orthorhombic germanium monosulfide by revPBE (remark: it relaxed far from the starting structure) => formation energy -0.23 eV per atom; vs measured: formation enthalpy -69 kJ/mol (298 K)
rock-salt potassium bromide [Fm-3m, cubic] by MS2 => formation energy -1.85 eV per atom; vs measured: formation enthalpy -392.1 kJ/mol (298 K, thermochemical tables)